Computed values

Compound & Symmetry & System & Theory & Remark & Result & measured \\
\hline
Na3TeF & Pm-3m & under biaxial strain of -0.8% in the (001) plane & HSE06 & - & calculated band gap 3.17 eV & - \\
Ga5ZnMg2 & Cmmm & - & PBEsol & - & calculated band gap 0.00 eV & - \\
Ga2AlZn3Y6 & Immm & under uniaxial strain of +3.6% in the [001] direction, other dimensions fixed & vdW-DF-cx & - & calculated band gap 0.00 eV & - \\
Ag4InSn3Sb4 & Pm & - & PET-OMat-S (machine-learned potential) & - & mean atomic volume 24.7 A^3/atom & - \\
Ga3AgSr & I4mm & - & MACE-MPA-0 (machine-learned potential) & - & mean atomic volume 22.1 A^3/atom & - \\
Na2Ga2SSe3 & C2 & - & PBEsol & - & electron band mass 0.22 m₀ & - \\
Zn2OCl2 & P-3m1 & - & PBEsol+D3 & - & min. optical phonon freq. at Γ (imag. as negative) -25.77 cm^-1 & - \\
Sr3Ra3SO5 & Cm & - & r2SCAN & - & electron band mass 0.65 m₀ & - \\
Al2ScN3 & I-4m2 & - & LDA & doubtful: it includes the strain energy of another functional's geometry & formation energy from the elements -1.67 eV/atom & - \\
InWHf2 & P4/mmm & - & HSE06 & - & formation energy from the elements -0.16 eV/atom & - \\
CuRu4Ti3 & R-3m & - & SCAN & - & formation energy from the elements -0.57 eV/atom & - \\
Al6PAs5 & C222 & under biaxial strain of -1.5% in the (001) plane & r2SCAN & - & min. optical phonon freq. at Γ (imag. as negative) 99.02 cm^-1; orientation-averaged phonon thermal conductivity at room temperature 57.49 W/(m K); κ_l,avg (300 K, no isotope scattering) 57.49 W/(m K) & - \\
BiAlCd2O6 & R3 & - & PBEsol & - & elastic modulus C33 181.1 GPa; elastic modulus C44 30.48 GPa; ν_H 0.353; longitudinal wave speed c_L in a polycrystal 5.238 km s⁻¹; v_t (polycrystal) 2.499 km s⁻¹; Debye temperature Θ_D from the average sound velocity 361.6 K & - \\
InNiRhZr & F-43m & - & HSE06 & without LO-TO splitting & ω_max(Γ) 189 cm^-1 & - \\
Li2HfP2 & P-3m1 & - & HSE06 & - & formation energy from the elements -1.05 eV/atom & - \\
KAgZrF6 & P312 & at 10 GPa & r2SCAN & - & min. optical phonon freq. at Γ (imag. as negative) -126.3 cm^-1; mean high-frequency relative permittivity 2.391; n_avg (long-wavelength limit, mean over directions) 1.546; optical birefringence (extraordinary minus ordinary) -0.077 & - \\
Mg2Sr4Sb3As & Cm & - & r2SCAN & - & calculated E_g^dir 1.481 eV & - \\
SnCuNb4 & I422 & - & PBEsol & - & incompressibility 177 GPa & - \\
VCu3S2Te2 & Cmm2 & - & DD-RSH-CAM & - & calculated band gap 1.37 eV & - \\
ZnHgSe2 & Cm & pressure: 1 GPa & r2SCAN & - & calculated E_g^dir 0.401 eV & - \\
Ge2SnTeS3 & Cm & - & PET-OMAD-S (machine-learned potential) & - & mean atomic volume 23.7 A^3/atom & - \\
SrBa2SO6 & Fm-3m & pressure: 4.5 GPa & LDA & - & mean high-frequency relative permittivity 4.184; n_avg (long-wavelength limit, mean over directions) 2.045; optical birefringence (extraordinary minus ordinary) 0.000 & - \\
Zr2HfNbSe8 & C2/m & +2% biaxial strain in the (100) plane & r²SCAN+rVV10 & without LO-TO splitting & ω_max(Γ) 257 cm^-1 & - \\
Au2AsPSe8 & C2 & - & r2SCAN & - & volumetric mass density 5.683 g cm⁻³; mean nearest-neighbor separation 2.347 Å; length of lattice vector a 9.270 Å; length of lattice vector b 7.821 Å; length of lattice vector c 9.261 Å; conventional-cell β 99.97 deg & - \\
PdW4 & Fmmm & - & HSE06 & - & calculated band gap 0.00 eV & - \\
InCu2Ni & P4/mmm & keeping the NiCu2Al lattice & r²SCAN+rVV10 & - & electronic density of states near the Fermi level (within about 0.2 eV) 0.402 states/eV per atom; average Fermi velocity 6.837 10⁵ m/s; highest spin moment of any atom 0.000 μ_B & - \\
CsRb5OTe2 & Cm & - & r2SCAN & - & highest Γ-point phonon frequency of the simulation cell 258.0 cm^-1; ΔE_mix vs. P-3m1 Cs6OTe2 and P-3m1 Rb6OTe2 3.755 meV/atom & - \\
NbWC2 & Pmm2 & - & LDA & - & electronic density of states near the Fermi level (within about 0.2 eV) 0.615 states/eV per atom; average Fermi velocity 3.711 10⁵ m/s & - \\
SnV4N2Se & P-6m2 & - & PBEsol+SOC & doubtful & net magnetization 0.05 μ_B/atom & - \\
Sc3VO4Cl4 & Fmm2 & - & HSE06+D3(BJ) & without LO-TO splitting & ω_max(Γ) 689 cm^-1 & - \\
Sc2CdO4 & P-42m & - & PBEsol & - & min. optical phonon freq. at Γ (imag. as negative) 102.8 cm^-1; mean high-frequency relative permittivity 3.762; n_avg (long-wavelength limit, mean over directions) 1.940 & - \\
beta-Ti & - & - & r2SCAN & - & electronic density of states near the Fermi level (within about 0.2 eV) 2.217 states/eV per atom; average Fermi velocity 3.028 10⁵ m/s; ħω_p (directional average) 5.961 eV; orientation-averaged ρλ product 4.773 10⁻¹⁶ Ω m² & Ti (P63/mmc): plasma energy = 2.52 eV (Drude fit by eye to infrared optical constants) \\